| formula | symmetry | case | functional | result | expt. |
|---|---|---|---|---|---|
| TaZrCo4Si4 | Cmmm | (001)-plane biaxial strain: +1.6% | PET-MAD-S 1.6 (machine-learned potential) | lowest zone-center optical phonon frequency (negative if imaginary) 71.79 cm^-1 | - |
| Zr3Ag | P-6m2 | - | MS-PBEl | V/N 21.8 Å³/atom | Zr3Ag (P4/mmm): volume 20.78 Å³/atom (diffraction) |